DFT results

r2SCAN run on AgAlGeO4 [R3c] finished: calculated minimum direct band gap = 2.70 eV
HSE06 run on ordered Ba0.5Ca0.5Cl2 [I41/a] finished: calculated minimum direct band gap = 6.86 eV
HSE06 run on Si3As4 [P-43m] finished: calculated minimum direct band gap = 0.99 eV
HSE06 run on Ra5Ga6O14 [Cmc21] finished: calculated minimum direct band gap = 4.15 eV, calculated density = 6.90 g/cc, E_compound − E_competing phases = 66 meV per atom
HSE06 run on Ga4GeSb2Te [I-4] finished: calculated minimum direct band gap = 0.89 eV
r2SCAN run on ullmannite-type BiIrS finished: calculated minimum direct band gap = 1.33 eV
HSEsol run on NaZn2InTe4 [I-4] finished: calculated minimum direct band gap = 1.51 eV, calculated E_g^SOC = 1.22 eV, calculated density = 5.06 g/cc, E_compound − E_competing phases = 53 meV per atom
r2SCAN run on barium carbide (BaC2) [C2/c] finished: calculated minimum direct band gap = 2.35 eV
HSE06 run on Ag2ZrF7 [C2/c] finished: calculated minimum direct band gap = 0.92 eV
HSE06 run on ordered TlTe0.5S1.5 [Pnma] finished: calculated minimum direct band gap = 2.02 eV, calculated E_g^SOC = 1.75 eV [expt.: smallest direct gap 1.61 eV (UV/Vis/NIR absorption)]
PBE0 run on monoclinic lithium zirconate [C2/c] finished: calculated minimum direct band gap = 6.35 eV, calculated density = 4.20 g/cc, E_compound − E_competing phases = 8 meV per atom [expt.: smallest direct gap 5.5 eV (powder, UV-vis diffuse reflectance), density 4.15 g/cm³]
HSE06 run on Cd3Te2Se [Imm2] finished: calculated minimum direct band gap = 1.41 eV